DFT results

trigonal Ga2Ti4GeC [#164], periodic 1/1 multilayer | r2SCAN meta-GGA | ΔHf -0.59 eV/atom
cubic GaIrFeHf [#216] | PET-OMat-S (machine-learned potential) | ΔHf -0.57 eV/atom
tetragonal CdTlAu2Sc4 [#123], periodic 1/1 multilayer | r²SCAN+SOC | ΔHf -0.64 eV/atom
monoclinic W2NbTiC3 [#8], periodic 1/1 multilayer | PET-MAD-S 1.6 (machine-learned potential) | ΔHf -0.51 eV/atom
tetragonal Ni2CoMo [#123] | rSCAN (remark: doubtful: it includes the strain energy of another functional's geometry) | ΔHf 0.13 eV/atom
trigonal barium disilicide | SevenNet-l3i5 (machine-learned potential) | ΔHf -0.36 eV/atom [observed: BaSi2 (Pnma): formation enthalpy -140 kJ/mol (powder, Knudsen effusion vapour pressures)]
tetragonal tantalum phosphide (TaP) [#109] | BLYP (remark: doubtful: it includes the strain energy of another functional's geometry) | ΔHf -0.76 eV/atom
orthorhombic Zn4Rh3Ru3Cr2 [#47], periodic 1/1 multilayer | r2SCAN meta-GGA (remark: doubtful: it includes the strain energy of another functional's geometry) | ΔHf -0.12 eV/atom
orthorhombic In2AgCuAu8 [#51], periodic 2/2 multilayer | WC (remark: doubtful: it includes the strain energy of another functional's geometry) | ΔHf -0.07 eV/atom
NbCoNi4 [F-43m] | r2SCAN meta-GGA | ΔHf -0.16 eV/atom
tetragonal GaCoFeGe [#123], periodic 2/2 multilayer | BEEF-vdW (remark: doubtful: it includes the strain energy of another functional's geometry) | ΔHf -0.06 eV/atom
La2Lu2SiGeO [I4mm], 1 + 1 superlattice | optPBE-vdW (remark: doubtful: it includes the strain energy of another functional's geometry) | ΔHf -1.44 eV/atom
orthorhombic AgRb2P [#63] | PBEsol+D3(BJ) (remark: doubtful: it includes the strain energy of another functional's geometry) | ΔHf -0.30 eV/atom
BaPtGaSnGe [Aem2], 1 + 1 superlattice | r²SCAN+SOC (remark: doubtful: it includes the strain energy of another functional's geometry) | ΔHf -0.70 eV/atom
hexagonal ZnCsAs [#194] | r2SCAN meta-GGA | ΔHf -0.57 eV/atom
LaAlSe2 [Pm] | r2SCAN meta-GGA | ΔHf -1.58 eV/atom
rhombohedral Fe3TiHfAs2 [#160], periodic 1/1 multilayer | RPA@r²SCAN | ΔHf -0.46 eV/atom
orthorhombic dinickel nitride (Ni2N) [#58] | SevenNet-0 (machine-learned potential) (remark: doubtful: it relaxed to a cell whose proportions differ from the given one's by over 8%) | ΔHf 0.08 eV/atom
monoclinic RhSiS [#14] | DFT (PBEsol) | ΔHf -0.67 eV/atom
SnMgSeTe [P63mc] | AM05 (remark: doubtful: it includes the strain energy of another functional's geometry) | ΔHf -0.61 eV/atom
orthorhombic Ag3InSb [#59] | DFT (PBEsol) | ΔHf 0.01 eV/atom
orthorhombic AlTi2HfN [#63] | r2SCAN meta-GGA | ΔHf -1.08 eV/atom
Sn2Bi2Te3Se3 [Pm], 1 + 1 superlattice | rSCAN (remark: doubtful: it includes the strain energy of another functional's geometry) | ΔHf -0.29 eV/atom
NdPt2SiGe [I4mm], 1 + 1 superlattice | mBEEF (remark: doubtful: the cell isn't fully relaxed) | ΔHf -0.87 eV/atom